Relaxed structures from a DFT study of interstitial Au in BAs (F-43m)

They can include metastable forms and reference structures, such as a clean host or a free molecule. Learned potentials proposed many of the starting structures, and made any amorphous part.

A periodic cell (As27AuB27, charge -1), relaxed in r2SCAN with forces of up to 0.62 eV/Å left:
55
Lattice="-7.1767 0 7.1767 0 7.1767 7.1767 -7.1767 7.1767 0" pbc="T T T"
B -2.378 2.384 0.032
B -4.772 4.776 0.034
B -7.153 7.177 0.095
B -4.778 2.387 2.424
B -7.172 4.754 2.433
B -2.379 4.78 2.427
B -9.572 7.17 2.426
B -4.746 7.156 2.443
B -7.176 9.577 2.433
As -3.583 3.587 3.603
As -5.975 5.97 3.597
As -8.369 8.366 3.605
B -7.166 2.362 4.824
B -9.555 4.769 4.807
B -4.777 4.786 4.801
B -11.957 7.198 4.842
B -7.167 7.17 4.812
B -4.76 9.547 4.828
B -9.563 9.57 4.807
B -2.307 7.136 4.864
B -7.207 11.977 4.873
As -6.034 3.558 5.941
As -8.372 5.978 6.003
As -3.541 6.038 5.951
As -10.762 8.374 5.996
As -5.974 8.368 6.011
As -8.366 10.763 6.007
B -4.838 2.349 7.082
B -2.295 4.863 7.1
B -7.181 4.776 7.202
B -9.56 7.183 7.207
B -4.77 7.185 7.207
B -7.174 9.559 7.209
As -4.057 4.136 7.616
As -8.368 3.583 8.393
As -10.75 5.974 8.395
As -6.006 6.008 8.399
As -13.111 8.391 8.42
As -8.353 8.356 8.394
As -3.58 8.373 8.394
As -5.974 10.756 8.395
As -8.367 13.137 8.413
B -7.171 7.173 9.573
Au -10.935 10.46 9.645
B -4.994 4.992 9.789
B -9.292 9.297 9.817
As -8.348 5.976 10.791
As -5.979 8.362 10.784
As -8.304 10.702 10.828
As -10.784 13.204 10.835
As -10.66 8.234 10.867
As -13.239 10.803 10.867
As -8.336 8.357 13.203
As -10.751 10.756 13.186
As -13.154 13.167 13.209

A periodic cell (As64AuB64, charge +1), relaxed in r2SCAN with forces of up to 0.17 eV/Å left:
129
Lattice="-9.5689 0 9.5689 0 9.5689 9.5689 -9.5689 9.5689 0" pbc="T T T"
B -2.393 2.385 0.012
B -0.081 0.094 0.078
B -4.67 4.653 0.081
B -6.888 6.947 0.279
B -2.381 4.765 2.4
B -9.552 7.176 2.406
B -4.775 7.17 2.401
B -7.181 9.572 2.399
B -9.571 11.957 2.4
B -7.15 4.72 2.453
As -3.586 3.571 3.592
As -5.968 5.966 3.6
As -8.364 8.371 3.597
As -10.764 10.753 3.591
B -0.059 4.722 4.736
B -2.432 7.171 4.739
B -4.778 4.772 4.787
B -11.947 7.172 4.777
B -7.172 7.166 4.785
B -9.565 9.563 4.784
B -4.792 9.561 4.775
B -11.971 11.937 4.786
B -7.176 11.954 4.78
As -5.98 3.585 5.976
As -8.37 5.973 5.979
As -3.595 5.977 5.969
As -10.757 8.366 5.978
As -5.981 8.364 5.978
As -13.166 10.747 5.984
As -8.367 10.754 5.976
As -10.783 13.13 5.982
B -7.168 0.106 7.113
B -0.203 7.227 7.057
B -4.783 2.392 7.171
B -11.955 4.775 7.18
B -7.175 4.779 7.173
B -2.419 4.764 7.162
B -14.292 7.176 7.178
B -9.566 7.169 7.173
B -4.787 7.169 7.171
B -11.95 9.567 7.171
B -7.176 9.559 7.174
B -2.414 9.579 7.164
B -9.576 11.935 7.167
B -4.777 11.946 7.175
B -7.145 14.26 7.152
As -8.373 3.587 8.368
As -10.757 5.971 8.371
As -5.982 5.976 8.368
As -13.127 8.378 8.375
As -8.372 8.364 8.369
As -3.598 8.373 8.363
As -15.543 10.782 8.368
As -10.764 10.754 8.371
As -5.975 10.75 8.367
As -13.167 13.15 8.368
As -8.372 13.099 8.37
As -10.842 15.545 8.364
B -7.18 2.395 9.569
B -9.568 4.775 9.568
B -4.787 4.783 9.565
B -11.951 7.162 9.571
B -7.176 7.17 9.565
B -2.416 7.182 9.572
B -14.346 9.571 9.551
B -9.567 9.559 9.565
B -4.782 9.562 9.566
B -7.165 11.933 9.574
B -11.96 11.96 9.556
B -9.559 14.347 9.567
As -10.761 3.579 10.766
As -13.127 5.963 10.792
As -8.374 5.974 10.757
As -15.51 8.404 10.796
As -10.763 8.364 10.762
As -5.979 8.366 10.757
As -3.582 10.745 10.769
As -17.941 10.783 10.788
As -13.157 10.768 10.753
As -8.372 10.753 10.762
As -5.969 13.105 10.794
As -15.552 13.158 10.763
As -10.767 13.153 10.755
As -13.162 15.547 10.766
As -10.767 17.924 10.772
As -8.337 15.479 10.883
B -11.967 9.564 11.945
B -9.566 11.961 11.947
B -7.182 4.781 11.957
B -9.569 7.165 11.954
B -4.78 7.176 11.953
B -7.172 9.565 11.951
B -4.774 11.921 11.98
B -14.354 11.961 11.953
B -11.956 14.354 11.952
B -11.96 19.121 11.971
As -10.781 5.973 13.142
As -13.17 8.37 13.138
As -8.376 8.381 13.131
As -10.773 10.772 13.129
As -17.945 13.139 13.146
As -13.152 13.155 13.146
As -15.535 15.544 13.135
As -5.981 10.743 13.168
As -15.549 10.766 13.152
As -8.371 13.134 13.166
As -10.76 15.544 13.152
As -13.158 17.929 13.163
B -7.167 7.182 14.303
B -9.573 9.585 14.318
B -11.961 11.96 14.345
B -7.169 11.973 14.331
B -9.563 14.348 14.348
B -14.342 14.356 14.342
B -14.363 19.109 14.369
As -10.851 8.411 15.449
As -17.966 15.502 15.363
As -13.167 10.764 15.534
As -8.374 10.818 15.49
As -15.517 13.134 15.526
As -10.766 13.159 15.542
As -13.131 15.542 15.533
As -15.571 17.917 15.572
B -9.573 11.969 16.738
Au -17.55 16.185 17.709
As -18.226 18.367 17.736
As -10.807 10.801 17.944
As -13.119 13.107 17.945
As -15.261 15.439 18.013

A periodic cell (As64AuB64, charge -1), relaxed in r2SCAN with forces of up to 0.14 eV/Å left:
129
Lattice="-9.5689 0 9.5689 0 9.5689 9.5689 -9.5689 9.5689 0" pbc="T T T"
B -2.386 2.384 0.008
B -4.776 4.768 0.02
B -2.391 0.003 2.396
B -4.785 2.393 2.394
B -7.175 4.79 2.386
B -9.568 7.179 2.393
B -9.558 11.941 2.405
B -2.377 4.716 2.467
As -3.588 3.58 3.599
As -5.979 5.995 3.576
As -8.375 8.377 3.588
As -10.76 10.765 3.595
B -2.364 2.456 4.734
B -4.786 0.031 4.758
B -7.182 2.404 4.779
B -9.575 4.789 4.786
B -4.785 4.801 4.772
B -7.18 7.179 4.781
B -9.582 9.553 4.799
B -7.179 11.946 4.784
As -13.136 10.897 5.869
As -5.996 3.628 5.965
As -8.385 5.995 5.982
As -3.587 5.988 5.975
As -10.801 8.384 6.017
As -5.983 8.374 5.979
As -8.382 10.759 5.986
As -10.755 13.172 5.979
B -11.919 9.758 7.083
B -7.205 0.032 7.175
B -9.568 2.393 7.176
B -4.805 2.457 7.157
B -11.941 4.766 7.186
B -7.19 4.8 7.177
B -2.39 4.796 7.173
B -9.577 7.173 7.201
B -4.786 7.18 7.175
B -7.18 9.567 7.18
B -9.568 11.969 7.185
B -4.783 11.959 7.179
B -7.208 14.317 7.175
As -13.729 9.232 7.808
As -8.365 3.581 8.375
As -10.643 5.88 8.427
As -5.985 5.988 8.374
As -8.377 8.373 8.379
As -3.589 8.375 8.373
As -10.758 10.791 8.375
As -5.982 10.763 8.374
As -15.664 10.899 8.394
As -8.385 13.147 8.37
As -13.162 13.179 8.368
As -10.762 15.557 8.37
Au -12.995 7.236 8.513
B -9.567 0.003 9.57
B -7.23 2.456 9.598
B -9.494 4.715 9.588
B -4.789 4.796 9.572
B -7.178 7.178 9.575
B -2.392 7.181 9.57
B -9.583 9.563 9.57
B -4.786 9.57 9.572
B -14.454 9.759 9.616
B -11.964 11.983 9.568
B -7.185 11.955 9.57
B -9.566 14.362 9.566
B -11.617 6.847 9.916
As -15.516 8.385 10.731
As -10.749 3.565 10.783
As -8.361 5.976 10.78
As -10.719 8.354 10.813
As -5.985 8.376 10.768
As -17.938 10.765 10.769
As -13.157 10.791 10.773
As -8.384 10.76 10.761
As -3.587 10.764 10.768
As -5.984 13.145 10.766
As -15.553 13.171 10.777
As -10.766 13.172 10.764
As -13.16 15.557 10.768
As -8.366 15.561 10.759
As -10.764 17.946 10.767
As -13.107 5.882 10.885
B -16.734 9.554 11.95
B -11.962 9.564 11.947
B -14.331 7.175 11.953
B -9.534 7.193 11.997
B -4.788 7.182 11.965
B -7.187 9.572 11.96
B -14.347 11.968 11.963
B -9.574 11.966 11.956
B -16.734 14.362 11.975
B -11.964 14.362 11.965
As -15.546 10.76 13.149
As -10.77 10.76 13.146
As -5.991 10.773 13.141
As -13.161 13.146 13.146
As -10.752 5.977 13.168
As -13.152 8.374 13.153
As -8.363 8.37 13.168
As -17.936 13.156 13.163
As -8.378 13.166 13.151
As -15.55 15.553 13.166
As -10.771 15.561 13.164
As -13.163 17.952 13.154
B -7.193 7.188 14.339
B -9.571 9.573 14.344
B -11.96 11.955 14.345
B -14.357 14.315 14.321
B -11.956 7.18 14.353
B -14.351 9.567 14.35
B -19.126 14.362 14.365
B -11.98 16.753 14.361
As -10.762 8.376 15.545
As -13.156 10.764 15.548
As -8.39 10.774 15.539
As -15.554 13.143 15.544
As -10.765 13.145 15.546
As -13.173 15.494 15.499
As -17.934 15.553 15.549
As -15.591 17.965 15.508
B -14.518 16.611 16.58
B -9.566 7.182 16.743
B -11.959 9.57 16.745
As -10.763 10.765 17.943
As -13.15 13.149 17.949
As -15.598 15.497 17.927
As -17.944 17.952 17.935
B -16.739 16.754 19.12

A periodic cell (As64AuB64, net moment 1 μB), relaxed in r2SCAN:
129
Lattice="-9.5689 0 9.5689 0 9.5689 9.5689 -9.5689 9.5689 0" pbc="T T T"
B -2.378 2.388 0.035
B -4.779 4.779 0.023
B -7.18 7.179 0.018
B -9.571 9.58 0.029
B -4.785 2.393 2.402
B -7.178 4.785 2.402
B -2.396 4.786 2.401
B -9.57 7.177 2.404
B -4.786 7.178 2.402
B -11.963 9.568 2.417
B -7.177 9.569 2.401
B -9.557 11.976 2.422
As -3.59 3.589 3.596
As -5.982 5.982 3.597
As -8.375 8.374 3.597
As -10.764 10.771 3.601
B -4.796 0.005 4.789
B -7.179 2.394 4.79
B -9.568 4.783 4.793
B -4.787 4.786 4.791
B -0.019 4.795 4.789
B -7.179 7.178 4.792
B -2.395 7.179 4.792
B -9.576 9.566 4.792
B -4.782 9.566 4.795
B -7.169 11.931 4.794
B -11.965 11.962 4.794
As -5.984 3.589 5.985
As -8.375 5.98 5.985
As -3.591 5.984 5.985
As -10.771 8.371 5.982
As -5.981 8.372 5.985
As -13.16 10.764 5.985
As -8.382 10.757 5.985
As -10.769 13.156 5.987
B -7.188 0.038 7.221
B -9.565 2.389 7.183
B -4.788 2.393 7.18
B -11.905 4.771 7.238
B -7.179 4.785 7.179
B -2.394 4.79 7.181
B -14.348 7.17 7.195
B -9.574 7.176 7.178
B -4.785 7.179 7.181
B -0.054 7.213 7.245
B -11.968 9.566 7.181
B -7.176 9.571 7.179
B -2.384 9.564 7.186
B -9.573 11.959 7.183
B -7.184 14.334 7.231
B -4.733 11.878 7.275
As -8.377 3.587 8.373
As -10.761 5.982 8.387
As -5.983 5.983 8.37
As -13.162 8.375 8.387
As -8.378 8.377 8.363
As -3.583 8.375 8.373
As -5.98 10.749 8.399
As -15.554 10.781 8.393
As -10.772 10.764 8.377
As -8.388 13.145 8.401
As -13.158 13.158 8.371
As -10.784 15.554 8.399
B -9.611 4.772 9.533
B -7.183 7.187 9.548
B -4.762 9.605 9.538
B -4.783 4.786 9.563
B -11.966 7.177 9.577
B -14.359 9.573 9.579
B -9.572 9.569 9.571
B -16.745 11.963 9.573
B -11.966 11.963 9.573
B -7.176 11.959 9.584
B -9.576 14.356 9.585
B -11.959 16.747 9.577
As -8.45 5.961 10.681
As -5.952 8.45 10.687
As -13.138 15.546 10.749
As -10.758 3.592 10.783
As -13.157 5.982 10.778
As -15.551 8.374 10.777
As -10.778 8.378 10.767
As -17.939 10.777 10.785
As -13.162 10.768 10.771
As -8.379 10.772 10.77
As -3.584 10.764 10.78
As -15.547 13.148 10.75
As -10.771 13.157 10.774
As -5.981 13.157 10.779
As -8.375 15.549 10.778
As -10.769 17.943 10.784
B -7.25 4.747 11.817
B -4.7 7.267 11.826
B -9.586 7.174 11.949
B -11.966 9.574 11.968
B -7.173 9.586 11.951
B -14.359 11.963 11.968
B -9.573 11.964 11.969
B -11.958 14.357 11.965
As -6.393 6.456 12.483
As -8.431 8.429 13.144
As -13.113 13.115 13.149
As -10.775 5.988 13.156
As -13.158 8.374 13.165
As -15.545 10.757 13.16
As -10.767 10.767 13.166
As -5.985 10.771 13.16
As -17.912 13.184 13.172
As -8.374 13.158 13.165
As -10.763 15.546 13.162
As -13.166 17.929 13.169
B -9.597 9.599 14.355
B -11.937 11.941 14.351
B -11.958 16.731 14.36
B -7.371 7.382 14.489
B -14.017 14.019 14.649
Au -15.675 15.216 14.587
As -10.772 8.384 15.555
As -13.139 10.749 15.561
As -8.379 10.771 15.556
As -10.757 13.151 15.56
As -13.053 15.519 15.626
As -18.06 15.574 15.629
As -15.566 18.009 15.603
As -15.507 12.968 15.664
As -10.762 10.767 17.957
As -13.135 13.149 17.981
As -15.547 15.545 17.974
As -17.946 17.957 17.974

A periodic cell (As27AuB27, charge +1), relaxed in r2SCAN with forces of up to 0.16 eV/Å left:
55
Lattice="-7.1767 0 7.1767 0 7.1767 7.1767 -7.1767 7.1767 0" pbc="T T T"
B -2.379 2.378 0.041
B -4.797 4.795 0.039
B -7.174 7.179 0.062
B -2.394 0.027 2.398
B -4.784 2.393 2.407
B -0.023 2.396 2.397
B -7.153 4.78 2.396
B -2.394 4.783 2.407
B -4.78 7.147 2.399
As -3.588 3.587 3.591
As -5.978 5.973 3.59
As -8.375 8.378 3.591
B -4.829 0.043 4.843
B -7.133 2.347 4.845
B -2.397 2.397 4.792
B -9.563 4.797 4.842
B -4.779 4.778 4.791
B -0.043 4.832 4.848
B -2.344 7.127 4.849
B -7.179 7.173 4.777
B -4.799 9.547 4.854
As -5.98 3.585 5.98
As -8.372 5.981 5.969
As -3.586 5.978 5.982
As -10.768 8.372 5.979
As -5.988 8.363 5.971
As -8.371 10.766 5.98
B -4.817 2.359 7.14
B -2.353 4.819 7.14
B -7.193 4.778 7.165
B -9.574 7.16 7.165
B -4.781 7.19 7.167
B -7.161 9.571 7.166
As -10.765 10.772 8.113
As -6.027 6.025 8.308
As -8.327 8.324 8.306
As -8.376 3.594 8.377
As -10.76 5.975 8.374
As -13.142 8.384 8.408
As -3.595 8.375 8.376
As -5.978 10.758 8.376
As -8.382 13.148 8.407
B -4.956 4.966 9.581
B -7.176 7.175 9.564
B -9.385 9.385 9.584
Au -10.78 10.737 10.453
As -8.37 5.981 10.765
As -10.705 8.2 10.795
As -5.983 8.37 10.764
As -8.214 10.707 10.791
As -13.319 10.826 10.792
As -10.82 13.315 10.789
As -8.362 8.362 13.196
As -13.166 13.168 13.197
As -10.765 10.761 13.263

A periodic cell (As27AuB27, charge -1), relaxed in r2SCAN with forces of up to 0.49 eV/Å left:
55
Lattice="-7.1767 0 7.1767 0 7.1767 7.1767 -7.1767 7.1767 0" pbc="T T T"
B -2.392 0.029 2.38
B -4.84 2.439 2.418
B -7.119 4.777 2.429
As -3.606 3.537 3.504
As -5.96 5.988 3.568
As -8.354 8.383 3.567
B -4.852 4.71 4.655
B -4.771 0.014 4.764
B -7.169 2.4 4.818
B -2.381 2.387 4.762
B -9.553 4.799 4.768
B -7.154 7.193 4.765
As -3.089 5.437 5.168
As -5.972 8.399 5.946
As -8.317 10.743 5.948
As -5.958 3.612 5.966
As -8.355 5.998 5.954
As -10.749 8.378 5.954
B -7.154 9.582 7.126
B -9.575 2.421 7.17
B -4.755 2.406 7.16
B -11.949 4.795 7.162
B -7.152 4.821 7.161
Au -3.372 6.304 7.2
B -14.324 7.178 7.163
B -9.549 7.19 7.161
B -9.33 11.759 7.335
B -5.029 7.453 7.364
As -8.348 3.607 8.327
As -10.745 5.988 8.339
As -13.135 8.386 8.34
As -8.343 8.393 8.338
As -5.979 10.775 8.349
As -6.019 6.049 8.377
As -3.665 8.522 8.417
As -10.718 10.728 8.386
As -8.26 13.125 8.418
B -7.16 2.407 9.545
B -9.547 4.788 9.531
B -4.769 4.808 9.535
B -11.94 7.182 9.542
B -7.158 7.211 9.551
B -9.547 9.555 9.57
As -8.29 6.016 10.669
As -10.739 8.379 10.729
As -13.128 10.776 10.732
As -10.751 13.172 10.742
As -5.986 8.391 10.753
As -8.351 10.762 10.761
B -9.483 7.226 11.81
B -7.142 4.802 11.931
B -11.941 9.571 11.937
As -8.385 8.365 13.145
As -10.755 10.779 13.129
As -13.135 13.169 13.126

A periodic cell (As27AuB27, net moment 1 μB), relaxed in r2SCAN with forces of up to 0.29 eV/Å left:
55
Lattice="-7.1767 0 7.1767 0 7.1767 7.1767 -7.1767 7.1767 0" pbc="T T T"
As -8.319 8.386 3.386
As -3.609 3.64 3.493
As -5.962 5.957 3.557
B -2.461 2.558 4.703
B -4.77 4.784 4.772
B -7.085 7.151 4.769
Au -8.97 7.941 5.692
As -11.162 8.637 5.793
As -5.955 3.583 5.977
As -8.253 5.665 6.016
As -3.573 5.973 5.959
As -5.913 8.369 5.959
As -8.366 10.813 5.957
B -9.546 2.384 7.171
B -14.344 7.173 7.169
B -4.753 7.166 7.171
B -7.161 9.553 7.159
B -9.559 11.963 7.172
B -7.06 4.691 7.256
B -11.999 9.616 7.265
B -9.305 6.877 7.427
As -3.578 8.364 8.343
As -5.966 10.765 8.331
As -8.361 13.142 8.347
As -8.353 3.579 8.372
As -10.775 5.959 8.36
As -5.919 5.972 8.384
As -8.297 8.32 8.428
As -13.146 8.364 8.375
As -10.725 10.757 8.381
B -7.115 2.435 9.543
B -9.559 4.8 9.539
B -2.375 7.168 9.517
B -4.781 9.561 9.534
B -11.943 7.169 9.566
B -7.131 7.15 9.585
B -9.541 9.527 9.561
B -7.17 11.942 9.551
B -11.9 11.964 9.6
As -8.359 5.972 10.743
As -5.987 8.363 10.711
As -8.354 10.728 10.731
As -10.745 8.353 10.752
As -13.113 10.773 10.769
As -10.713 13.173 10.791
B -7.157 4.791 11.949
B -4.862 7.173 11.908
B -9.546 7.165 11.953
B -11.925 9.554 11.957
B -7.16 9.552 11.954
B -9.543 11.878 11.962
As -8.36 8.365 13.141
As -10.756 10.739 13.143
As -13.152 13.155 13.139
B -11.95 11.957 14.329

A periodic cell (As27AuB27, charge +1), relaxed in r2SCAN with forces of up to 0.17 eV/Å left:
55
Lattice="-7.1767 0 7.1767 0 7.1767 7.1767 -7.1767 7.1767 0" pbc="T T T"
B -7.138 7.167 0.064
B -0.038 2.367 2.392
B -2.393 4.757 2.404
B -4.774 7.093 2.4
As -3.591 3.565 3.583
As -5.994 5.939 3.579
As -8.385 8.348 3.579
B -7.154 2.344 4.824
B -4.787 4.756 4.782
B -0.027 4.819 4.847
B -7.195 7.142 4.772
B -9.57 9.553 4.781
B -2.307 7.073 4.898
B -4.798 9.506 4.871
As -6.011 3.566 5.947
As -8.398 5.955 5.959
As -3.588 5.965 5.98
As -6.003 8.326 5.976
As -10.771 8.358 5.96
As -8.363 10.746 5.969
B -4.822 2.377 7.092
B -2.309 4.829 7.112
B -7.209 4.76 7.164
B -9.593 7.149 7.165
B -4.798 7.166 7.181
B -2.393 9.535 7.196
B -7.172 9.551 7.168
B -4.79 11.932 7.192
As -10.945 11.025 7.964
As -6.067 6.02 8.335
As -8.37 8.335 8.311
As -8.387 3.566 8.364
As -10.76 5.937 8.36
As -13.11 8.381 8.41
As -3.597 8.353 8.372
As -5.98 10.733 8.368
As -8.356 13.14 8.396
B -4.893 4.951 9.527
B -7.208 7.175 9.564
B -4.79 9.545 9.577
B -7.173 11.91 9.574
B -9.575 14.345 9.57
B -9.306 9.264 9.764
Au -11.02 10.343 10.14
As -8.365 5.955 10.765
As -5.989 8.351 10.759
As -8.281 10.696 10.807
As -13.332 10.786 10.803
As -10.783 13.204 10.758
As -10.677 8.074 10.856
B -4.801 7.173 11.974
B -9.584 11.923 11.956
As -8.338 8.342 13.205
As -10.767 10.733 13.199
As -13.146 13.154 13.182

A periodic cell (As27AuB27, charge +2, net moment 1 μB), relaxed in HSE06 with forces of up to 0.31 eV/Å left:
55
Lattice="-7.1767 0 7.1767 0 7.1767 7.1767 -7.1767 7.1767 0" pbc="T T T"
B -2.348 2.312 0.038
B -4.804 4.778 0.038
B -2.348 0.037 2.312
B -0.083 2.283 2.299
B -7.173 4.778 2.397
B -2.411 4.766 2.399
B -4.804 7.146 2.399
As -3.607 3.58 3.588
As -5.992 5.965 3.593
As -8.379 8.358 3.601
B -4.817 0.065 4.831
B -2.412 2.392 4.784
B -4.8 4.77 4.786
B -0.073 4.792 4.796
B -7.177 7.167 4.789
B -2.405 7.151 4.798
B -4.805 9.459 4.828
B -9.417 4.796 4.892
As -5.997 3.583 5.977
As -3.615 5.969 5.973
As -10.772 8.393 6.006
As -6.013 8.358 6.013
As -8.407 10.758 5.993
As -8.333 6.021 6.056
B -4.829 2.349 7.143
B -7.186 4.772 7.187
B -2.422 4.784 7.162
B -9.592 7.18 7.206
B -4.79 7.17 7.173
B -7.2 9.574 7.189
B -7.175 14.298 7.158
As -13.162 8.316 8.347
As -10.788 10.703 8.256
As -8.393 3.577 8.365
As -10.779 5.971 8.388
As -6.026 6.024 8.357
As -8.386 8.372 8.387
As -3.608 8.366 8.37
As -6 10.754 8.384
As -8.375 13.116 8.358
B -5.056 4.577 9.277
B -7.201 7.178 9.595
B -9.588 9.557 9.578
B -4.794 9.564 9.575
As -13.462 10.671 10.732
As -8.411 5.978 10.762
As -10.774 8.305 10.766
As -5.993 8.38 10.767
As -8.311 10.748 10.773
As -10.559 13.526 10.938
Au -11.149 11.283 10.958
B -7.173 9.544 11.981
As -8.365 8.33 13.148
As -13.145 13.115 13.134
As -10.734 10.713 13.354

A periodic cell (As27AuB27, charge +1), relaxed in HSE06 with forces of up to 0.39 eV/Å left:
55
Lattice="-7.1767 0 7.1767 0 7.1767 7.1767 -7.1767 7.1767 0" pbc="T T T"
B -0.05 0.074 0.104
B -2.297 2.293 0.091
B -4.491 4.562 0.258
B -4.736 2.359 2.433
B -7.129 4.786 2.403
B -9.564 7.128 2.439
B -7.208 9.517 2.381
As -3.563 3.593 3.584
As -5.944 5.98 3.587
As -8.369 8.344 3.607
B -4.767 0.09 4.751
B -7.15 2.398 4.791
B -9.492 4.778 4.788
B -4.757 4.781 4.788
B -7.143 7.164 4.784
B -9.562 9.565 4.782
As -5.955 3.591 5.974
As -8.331 5.983 5.975
As -3.563 5.981 5.966
As -5.939 8.331 5.969
As -10.745 8.387 5.973
As -8.419 10.779 5.965
B -7.151 4.775 7.177
B -9.539 7.185 7.151
B -4.749 7.161 7.179
B -11.944 9.575 7.179
B -7.133 9.579 7.163
B -9.558 11.974 7.183
As -8.343 8.39 8.335
As -8.346 3.589 8.382
As -10.72 6.014 8.368
As -5.958 5.983 8.351
As -3.565 8.326 8.403
As -13.133 8.385 8.386
As -10.738 10.769 8.354
As -8.357 13.138 8.394
As -5.919 10.711 8.472
B -9.571 4.793 9.547
B -4.76 4.785 9.532
B -7.153 7.193 9.537
B -9.532 9.579 9.55
B -11.941 7.174 9.566
As -13.149 10.716 10.592
As -8.416 6.022 10.671
As -10.712 8.355 10.72
As -5.962 8.399 10.731
As -8.33 10.764 10.743
As -10.779 13.121 10.805
B -7.342 4.866 11.859
B -11.879 9.483 11.935
B -9.552 7.179 11.954
Au -12.768 11.384 12.927
As -13.433 13.599 12.974
As -8.359 8.379 13.158
As -10.479 10.634 13.186

A periodic cell (As27AuB27, net moment 1 μB), relaxed in HSE06 with forces of up to 0.28 eV/Å left:
55
Lattice="-7.1767 0 7.1767 0 7.1767 7.1767 -7.1767 7.1767 0" pbc="T T T"
B -2.382 2.388 0.034
B -4.772 4.776 0.027
B -7.138 7.187 0.086
B -4.773 2.392 2.42
B -0.02 2.398 2.419
B -7.164 4.757 2.422
B -2.381 4.78 2.424
B -4.757 7.128 2.432
B -9.567 7.182 2.416
As -3.583 3.591 3.604
As -5.978 5.959 3.605
As -8.373 8.37 3.603
B -7.158 2.371 4.827
B -4.769 4.784 4.81
B -11.961 7.205 4.822
B -7.177 7.166 4.8
B -4.77 9.535 4.841
B -9.561 9.579 4.803
B -2.287 7.122 4.89
B -7.196 12.013 4.868
As -6.018 3.576 5.95
As -8.385 5.976 5.984
As -3.555 6.018 5.973
As -10.766 8.388 5.985
As -5.983 8.357 5.996
As -8.356 10.77 5.994
B -4.832 2.38 7.1
B -2.288 4.868 7.113
B -7.19 4.781 7.187
B -9.578 7.181 7.187
B -4.776 7.189 7.199
B -7.162 9.572 7.191
As -3.947 4.056 7.781
As -8.358 8.363 8.348
As -8.374 3.589 8.385
As -10.749 5.964 8.384
As -6.047 6.043 8.363
As -13.107 8.396 8.426
As -3.583 8.376 8.391
As -5.967 10.757 8.389
As -8.35 13.155 8.414
B -4.949 4.994 9.649
B -7.192 7.2 9.571
B -9.277 9.28 9.814
Au -11.001 10.379 9.915
As -8.349 5.982 10.778
As -5.981 8.376 10.774
As -8.291 10.719 10.823
As -13.288 10.812 10.839
As -10.781 13.216 10.798
As -10.669 8.15 10.88
B -9.571 11.945 11.97
As -8.33 8.372 13.216
As -10.756 10.75 13.19
As -13.138 13.18 13.205

A periodic cell (As27AuB27, charge -1), relaxed in HSE06:
55
Lattice="-7.1767 0 7.1767 0 7.1767 7.1767 -7.1767 7.1767 0" pbc="T T T"
B -2.389 2.403 0.025
B -4.761 4.764 0.011
B -4.764 2.384 2.41
B -7.152 4.77 2.416
B -2.369 4.782 2.447
B -9.546 7.164 2.385
B -4.441 6.915 2.735
As -3.563 3.572 3.605
As -8.333 8.368 3.559
As -5.919 5.926 3.676
B -7.151 2.406 4.797
B -9.552 4.782 4.796
B -4.721 4.789 4.806
B -11.965 7.168 4.802
B -7.147 7.177 4.788
B -9.553 9.518 4.796
As -5.935 3.689 5.905
As -8.368 6.008 5.977
As -3.546 5.982 5.987
As -10.791 8.377 6.016
As -5.957 8.368 5.983
As -8.36 10.736 5.973
B -0.129 7.003 7.036
B -4.736 2.565 7.125
B -7.17 4.83 7.187
B -9.564 7.178 7.203
B -4.759 7.173 7.186
B -7.157 9.557 7.189
B -9.569 11.915 7.193
As -6.545 2.047 7.812
As -8.44 3.686 8.419
As -10.674 5.912 8.403
As -5.96 5.992 8.379
As -8.358 8.37 8.383
As -3.572 8.37 8.375
As -10.744 10.764 8.39
As -5.961 10.752 8.382
As -8.402 13.093 8.351
Au -12.966 7.256 8.507
B -7.231 2.519 9.63
B -7.16 7.176 9.588
B -9.557 9.556 9.588
B -11.94 11.967 9.583
As -8.35 5.985 10.789
As -10.688 8.35 10.827
As -5.968 8.376 10.774
As -13.132 10.749 10.758
As -8.356 10.754 10.766
As -10.747 13.166 10.773
B -14.327 11.908 11.931
B -9.522 7.197 12.008
B -11.936 9.553 11.964
As -13.167 13.089 13.102
As -8.361 8.374 13.163
As -10.751 10.75 13.156

A periodic cell (As27AuB27, charge +3), relaxed in HSE06:
55
Lattice="-7.1767 0 7.1767 0 7.1767 7.1767 -7.1767 7.1767 0" pbc="T T T"
B -4.808 4.784 0.039
B -0.074 2.298 2.271
B -7.17 4.779 2.393
B -2.413 4.769 2.398
B -4.805 7.145 2.394
As -3.606 3.581 3.59
As -5.988 5.964 3.592
As -8.366 8.37 3.624
B -4.81 0.061 4.825
B -2.413 2.398 4.788
B -4.798 4.771 4.784
B -0.081 4.799 4.808
B -7.168 7.164 4.784
B -2.406 7.155 4.796
B -4.823 9.447 4.805
B -9.422 4.812 4.852
As -5.996 3.579 5.971
As -3.612 5.967 5.973
As -6.006 8.348 6.037
As -10.767 8.396 6.013
As -8.409 10.758 6.005
As -8.327 6.03 6.066
B -4.837 2.348 7.138
B -7.194 4.751 7.173
B -2.419 4.79 7.159
B -9.59 7.183 7.205
B -4.782 7.153 7.177
B -2.361 9.496 7.196
B -7.198 9.572 7.191
B -7.178 14.302 7.152
As -13.161 8.314 8.344
As -10.772 10.696 8.255
As -8.404 3.581 8.364
As -10.777 5.973 8.391
As -6.032 6.011 8.367
As -8.381 8.368 8.396
As -3.611 8.373 8.373
As -5.998 10.752 8.39
As -8.368 13.117 8.358
B -5.045 4.551 9.242
B -2.354 7.206 9.473
B -7.199 7.17 9.6
B -9.589 9.554 9.578
B -4.793 9.565 9.575
As -8.414 5.977 10.767
As -10.778 8.302 10.761
As -5.988 8.379 10.769
As -13.467 10.64 10.8
As -8.309 10.748 10.765
Au -11.189 11.31 10.966
As -10.527 13.535 10.956
B -7.175 9.542 11.975
As -8.369 8.335 13.149
As -13.145 13.118 13.141
As -10.745 10.737 13.352
